Calculated properties

crystal	space group	case	method	remark	result	experimental value
AsCdPSn	No. 24	(103)-oriented surface	r²SCAN+rVV10	-	surface energy 0.8 J/m^2	-
CaO11V4	No. 63	(010)-oriented surface	r²SCAN	-	surface energy 0.3 J/m^2	-
AlSbTeZn	No. 25	wavelength: 248	HSE06 with independent particles, at long wavelengths	-	static refractive index (HSE06, independent-particle approximation) 2.89; Δn(ω→0) (IPA on HSE06 bands) 0.017	-
barium iridium trioxide (BaIrO3)	No. 15	-	r²SCAN	-	average volume per atom 14 Å^3/atom	BaIrO3 (Pm-3m): volume = 13.79 Å³/atom (diffraction)
Cd2Li4P2Se	No. 164	-	Meep, on r²SCAN+D4 with the gap of HSE06	-	wire-grid polarizer extinction ratio at 248 nm 42.1 dB; optical transmission through the wire-grid polarizer (WGP) at 248 nm 38 %	-
Na2NiO4Pb	No. 15	double counting: following, kelvin: 600	r²SCAN+DMFT at 600 K	-	proportion of states on the magnetic ions at the poorer edge of the DMFT band gap, defined as 0 if the gap is absent or set by a broad band 1 %	-
hafnium vanadate (HfV2O7)	No. 148	-	r²SCAN+U+rVV10	-	net magnetic moment μ 0.0 Bohr magnetons per atom	-
Al4InN5	No. 82	-	r²SCAN+rVV10	-	modulus of rigidity 112 GPa; Young's modulus of elasticity 282 GPa	-
Ag7Al29Ta4	No. 123	-	r²SCAN	-	imaginary part of the interband dielectric function averaged over 800–2500 nm 73.7; average C_abs/V of a small sphere in water (λ = 700–1350 nm) 2.2 μm² per μm³; average C_abs/V of a small sphere in water (λ = 400–700 nm) 11.1 μm² per μm³	-
BaNNbO2	No. 99	gap: G0W0	the Bethe-Salpeter equation (on r²SCAN's bands, from G0W0's gap)	-	calculated first bright exciton energy (based on the G0W0 gap) 3.46 eV	-
MnCoZn2	I4/mmm	(112) surface	r²SCAN	-	WF 4.7 eV	-
GaSbTe	R-3m	-	r²SCAN+rVV10	-	D_calc 5.52 g cm⁻³; formation energy with respect to competing phases 33 meV/atom; atomisation energy per atom 3.02 eV atom⁻¹	-
Th2Zn17	No. 166	-	r²SCAN	-	compression modulus 102 GPa	-
O3SbV	No. 148	-	r²SCAN+rVV10	-	average volume per atom 15 Å^3/atom	-
Zn3In8Sn3N14	P21	-	r²SCAN+rVV10	-	compression modulus 148 GPa	-
Cd3O4Sr	No. 167	-	HSE	-	average volume per atom 14 Å^3/atom	-
GeAs2Te2Se2	R-3m	-	r²SCAN+D4	-	D_calc 5.95 g cm⁻³; formation energy with respect to competing phases 54 meV/atom	-
F2O7Te2V2	No. 2	-	Boltzmann equation in r²SCAN+U+rVV10	without scattering by spins	phonon thermal conductivity at room temperature in the direction of poorest heat conduction, from r2SCAN+U with van der Waals interactions 1.11 W m-1 K-1; r2SCAN+U Boltzmann-transport phonon thermal conductivity anisotropy factor (highest/lowest direction) at room temperature 2.57; average lattice thermal conductivity at room temperature from the Boltzmann transport equation with r2SCAN+U 2.14 W m-1 K-1	-
Cs2GeMgTe4	No. 15	(10-1)-oriented surface	r²SCAN+rVV10	-	surface energy 0.2 J/m^2	-
BrK3SSeTe	No. 6	-	r²SCAN	-	modulus of rigidity 6 GPa; Young's modulus of elasticity 15 GPa	-
Ba6Gd2O18Te3	No. 147	temperature: 300	Boltzmann equation in the hybrid HSE06	-	mean relative phonon linewidth at room temperature (HSE06) 5.0 %; proportion of lattice thermal conductivity due to interband phonon tunnelling at room temperature (Boltzmann transport, HSE06) 36.41 %	-
Bi4FeMn3	No. 164	-	phonons alone in PBEsol, with the spins held in order, at 300 K	relaxed again to a volume 11% smaller than its try's	resistivity due to electron-phonon scattering at room temperature 23.05 μΩ-cm; electron mean free path due to electron-phonon scattering at room temperature 8.0 nm	-
Hf2PbC	P63/mmc	spin-orbit: if heavy	Ziman's formula (on r²SCAN's electron-phonon coupling, with PBEsol's spin-orbit correction)	-	r2SCAN phonon-limited temperature coefficient of resistivity α at room temperature with any correction for spin-orbit coupling 0.371 % per K	-
iron(III) titanate (Fe2TiO5)	No. 9	-	r²SCAN+U, with HSE06's ε∞	-	static relative permittivity 25	-